Calculated properties

According to MACE-MPA-0 (machine-learned potential), rhombohedral Ag$_{2}$TiWS$_{6}$ (space group #146) has an atomic volume of 19.7 Å³ per atom.

At the r2SCAN+D3(BJ) level, a sheet of Sb2SSeI2 (+3% biaxial strain in its plane) shows a CBM effective mass of 0.45 mₑ.

At the GGA-PBE level, MnS (space group P63/mmc) (-1.2% uniaxial strain along [0001]) shows an average transverse strain of 0.250 %.

At the GGA-PBE level, orthorhombic Fe$_{2}$OF$_{3}$ (space group #31) (remark: not the ground state) shows a largest atomic spin magnetic moment of 3.972 μB.

According to SCAN, hexagonal manganese(II) telluride (MnTe) (space group #194) (at 2 GPa) has a magnetic moment per atom of 0.00 μB/atom.

At the SevenNet-0 (machine-learned potential) level, tetragonal Ag$_{3}$CuNi$_{2}$Sn$_{2}$ (space group #115) (-0.8% biaxial strain in the (001) plane) shows an atomic volume of 16.1 Å³ per atom.

At the rVV10 level, In2B3N3As2 (space group R3m) (at 1.5 GPa) (remark: doubtful) shows a density of states N(E) averaged over approximately E$_{F}$ ± 0.2 eV of 0.173 states/eV per atom.

According to HSEsol, an isolated sheet of ordered In$_{0.5}$Ga$_{0.5}$Se has an electron affinity of 4.20 eV.

At the PBE+SOC level, Cd2Sn2S3Se (space group P1) (on the lattice of Pb2Sn2S3Se) shows a theoretical energy band gap of 0.72 eV.

At the r²SCAN level, orthorhombic silver thiogallate (AgGaS$_{2}$) (space group #31) shows a lattice parameter along the a axis of 3.855 Å, a cell parameter along the b axis of 8.052 Å, a lattice parameter c of 5.613 Å, a theoretical density of 4.607 g/cc, an avg. NN distance r$_{NN}$ of 2.295 Å and a minimum nearest-neighbour distance for Ag of 2.503 Å. In the lab, AgGaS2 (I-42d) shows a density of 4.702 g/cm³ (298 K).

At the vdW-DF-cx level, hexagonal boron nitride (BN) (space group #187) (at 4 GPa) shows a theoretical lowest direct band-gap energy E$_{dir}$ of 4.245 eV. When BN (hexagonal (h-BN), P63/mmc) is measured, the smallest direct gap is 6.45 eV (film, doped, 300 K, photocurrent excitation spectroscopy).

At the RPBE level, TaNbFe4In2 (space group R-3m) (remark: doubtful) shows a density of states N(E) averaged over approximately E$_{F}$ ± 0.2 eV of 0.182 states/eV per atom.